compound	symmetry	system	method	remark	result	experiment
CuBe₂GaS₄	I4̄2m	-	r²SCAN+rVV10	-	shear modulus G 52 GPa; Young's modulus E 132 GPa	-
ScHf6N	C2/c	-	DFT (r2SCAN)	-	formation energy -0.52 eV atom⁻¹	-
nickel germanide	P4/nmm	-	DFT (r2SCAN)	-	magnetic moment 0.00 μB per atom	-
Ba₂ZnN₂	I4/mmm	-	DD-RSH-CAM with spin-orbit coupling	-	computed E_g 1.59 eV	-
alpha-tetraphosphorus tetrasulfide	C2/c	-	r²SCAN+rVV10	-	average volume per atom 23.2 Å³/atom	volume = 23.57 Å³/atom (diffraction)
YCu	Pm-3m	(221) surface	DFT (r2SCAN)	-	electron work function 2.99 eV	-
hexagonal antiperovskite Ba₃SbN	-	-	hybrid DFT (HSE06)	-	computed E_g 1.48 eV	-
Y5Sb3	P63/mcm	-	DFT-PBEsol	-	average volume per atom 26.6 Å³/atom	-
La2Ir3Al5	Ibam	-	DFT (r2SCAN)	-	magnetic moment 0.00 μB per atom	-
HgPb₃	P4/mmm	(110) surface plane	DFT (r2SCAN)	on (110), N next to Pb, H to Hg	energy barrier for NH₃ dissociation from the molecularly adsorbed state (r²SCAN) 2.14 eV; r2SCAN NH₃(g) dissociative chemisorption barrier 1.95 eV; E_TS(NH₃ dissociation, r²SCAN) 1.955 eV	-
ZnBeSi₂N₄	Pc	-	DFT (r2SCAN)	-	STH binding energy 0.11 eV; ε_STH − ε_VBM 0.61 eV	-
Mg₃Ga₂Se₆	P1	neutral vacancy on the Mg sublattice	r²SCAN+rVV10	-	vacancy-induced change in total magnetic moment 0.00 μB	-
In₂₄Al₇SbN₃₂	P1	-	r²SCANh	-	magnetic moment 0.00 μB per atom	-
Sc₆Co₅	I4/mmm	-	DFT (r2SCAN)	-	magnetic moment 0.15 μB per atom	-
BiScSe₃	Pnma	-	r²SCANh	-	average volume per atom 27.2 Å³/atom	-
ZrFeSi₂	Cmce	-	DFT (r2SCAN)	-	highest magnetic moment on any atom 1.96 μB; volume magnetization μ_0M 0.01 T; magnitude of the spin polarization at the Fermi level 0.00 %; min(E_non-FM) − E_FM -8 meV per magnetic atom	-
Zr₂NiGe	P2₁/m	(012) surface plane, spin-paired calculation	DFT (r2SCAN)	-	surface energy σ 1.55 J m⁻²	-
Mn3FeGa4	P4/mmm	(110) surface	DFT (r2SCAN)	-	electron work function 4.46 eV	-
antifluorite Rh₂As	-	(110) surface plane, slab: large	RPBE	-	ΔE_ads(CH₃) at the RPBE level 0.94 eV	-
GeVO(PO4)	Pna21	(100) surface	DFT (r2SCAN)	-	surface energy σ 0.36 J m⁻²	-
Ce₃Rh₄	R3̄	(213̄1) surface plane	DFT (r2SCAN)	-	surface energy σ 1.24 J m⁻²	-
silver bismuth sulfide	Pnma	-	r²SCAN+rVV10	-	shear modulus G 9 GPa; Young's modulus E 26 GPa	-
Ag₂Zn₃	C2/m	-	DFT (r2SCAN)	-	bulk modulus B_0 104 GPa	-
Zr₂CSe MAX phase	P6₃/mmc	-	DFT (r2SCAN)	-	surface energy γ of the lowest-energy face in its most stable termination 1.45 J m⁻²; electron work function for the energetically most favorable surface orientation and termination 5.02 eV	-